Simulation summary

PtH4 (space group No. 109) ((001) in-plane biaxial strain of -2%) was studied in GGA-PBEsol, where its out-of-plane strain ε⊥ for the (001) orientation equals 3.395 %.
Within SevenNet-l3i5 (machine-learned potential), gamma-bismuth pyrostannate is found to have an average volume per atom of 14.1 Å^3/atom.
Within PBE+D3(BJ), Bi2SSeTe (space group No. 160) ((0001) in-plane biaxial strain of -0.5%) is found to have an average volume per atom of 28.7 Å^3/atom.
Y2ReO5 (space group No. 85) was studied in GGA-PBE, where its theoretical minimum direct band gap equals 0.858 eV.
Within MACE-MPA-0 (machine-learned potential), cubic perovskite lead titanium oxide is found to have a lowest zone-center optical phonon frequency (negative if imaginary) of -176.2 1/cm.
Within revPBE, Sn2SiGeSe8 (space group No. 2) is found to have a mean density of states in a window of roughly ±0.4 eV centred on EF of 0.239 states/eV per atom.
Within GGA-PBEsol, hexagonal iron monogermanide (space group No. 191) (ferromagnetic (0001) planes stacked antiferromagnetically) is found to have a volumetric mass density of 7.733 g/cm³ and a nearest-neighbor distance averaged over all atoms of 2.443 Å.
Within GGA-PBE, nickel diarsenide (NiAs2) (space group No. 225) is found to have a bulk modulus B0 of 118 GPa.
Within PET-OMat-S (machine-learned potential), Nb3Ir3SnGeSi2 (space group No. 6) is found to have a lowest zone-center optical phonon frequency (negative if imaginary) of 62.73 1/cm.
B2 WMo was studied in DFT-LDA, where its transverse acoustic velocity vT in polycrystalline form equals 3.070 km s⁻¹ and its elastic Debye temperature θD equals 411.8 K.
Within HSE, PbBi2ZrO6 (space group No. 146) (80% unlike-species pairs, R3 ordering) (remark: doubtful: it includes the strain energy of another functional's geometry) is found to have a configurational energy relative to the ordered R3 structure containing 100% unlike pairs of 6.022 meV/atom.
Within SevenNet-l3i5+D3(BJ) (machine-learned potential), BaSrZrSnO6 (space group F-43m) (+1.2% biaxial strain in the (001) plane) is found to have an average volume per atom of 14.7 Å^3/atom.
wurtzite boron nitride ((10-10) in-plane biaxial strain of +1.5%) was studied in DFT-LDA, where its average volume per atom equals 5.9 Å^3/atom. In the lab, unstrained BN (F-43m) shows a volume of 5.91 Å³/atom (diffraction).
Within DFT-LDA, Fe7Ni (space group No. 12) is found to have a net magnetic moment μ of 1.81 μB/atom.
TaNb2AsO10 (space group No. 6) (-1% strain applied along the [010] axis) was studied in SCAN, where its directionally averaged hole effective mass (harmonic mean) equals 1.737 m0.
Within GGA-PBE, CsYV2O6 (space group No. 123) is found to have a net magnetic moment μ of 0.20 μB/atom.
PbHfO2F2 (space group No. 160) was studied in GGA-PBE, where its formation energy per atom equals -2.81 eV per atom.
lithium metaarsenate (LiAsO3) (space group No. 167) was studied in HSE06@PBE, where its theoretical electronic band gap equals 4.25 eV.
InScAl2N4 (space group P-42m) was studied in GGA-PBEsol, where its bulk modulus B0 equals 168 GPa.
Within GGA-PBE, MgCd2Zn2Se5 (space group No. 12) is found to have an average volume per atom of 21.5 Å^3/atom.
spinel mercury thiochromite was studied in GGA-PBE (remark: doubtful), where its mean density of states in a window of roughly ±0.4 eV centred on EF equals 0.055 states/eV per atom and its spin polarisation in the vicinity of the Fermi level equals 48.00 %.
Within r²SCAN, InTiF4 (space group No. 215) is found to have a net magnetic moment μ of 0.17 μB/atom.
Within GGA-PBEsol, Ga2AlAsSb2 (space group No. 44) is found to have a conduction-band effective mass of 0.04 m0.
Within GGA-PBE, HfGeO4 (space group P-4m2) (remark: doubtful) is found to have a lowest zone-center optical phonon frequency (negative if imaginary) of 30.63 1/cm, a mean high-frequency relative permittivity of 5.879 and a mean long-wavelength refractive index of 2.425.
Within AM05, orthorhombic tridymite (SiO2) (space group C2221) (+1.6% uniaxial strain along [100]) (remark: without LO-TO splitting) is found to have a maximum zone-center phonon frequency (no LO-TO splitting) of 1210 1/cm. As measured, unstrained SiO2 (rutile (stishovite), P42/mnm) has a highest zone-centre phonon of 967 cm⁻¹ (Raman scattering).
CdInGaO4 (space group No. 160) was studied in SevenNet-l3i5 (machine-learned potential), where its formation energy per atom equals -1.50 eV per atom.
TiP2S6 (space group Fdd2) was studied in MACE-MPA-0 (machine-learned potential), where its average volume per atom equals 26.7 Å^3/atom. Experiment gives it a volume of 24.13 Å³/atom (diffraction).
Within GGA-PBE, In2Y3Al3N8 (space group No. 8) (remark: doubtful) is found to have a directionally averaged hole effective mass (harmonic mean) of 1.610 m0.
Within r2SCAN0, Cs2SiS4 (space group C2/m) (on the lattice of Cs2SiSe4) is found to have a theoretical electronic band gap of 4.81 eV.
Within PET-MAD-S 1.6 (machine-learned potential), beta-lithium metatitanate (space group No. 15) ((100) in-plane biaxial strain of -1%) is found to have a strain energy per atom of 1.131 meV/atom and a mean biaxial stress (tension positive) of -2.147 GPa.
Within GGA-PBE, Ti3VB4 (space group No. 6) ((001) in-plane biaxial strain of +2%) is found to have a length of lattice vector a of 4.600 Å, a lattice parameter b of 3.084 Å, a c-axis lattice parameter of 5.957 Å, a volumetric mass density of 4.673 g/cm³, a nearest-neighbor distance averaged over all atoms of 2.076 Å and a shortest bond length from V to its first coordination sphere of 2.290 Å.
Within GGA-PBEsol, CsKSn2I6 (space group No. 123) is found to have a formation energy per atom of -1.05 eV per atom.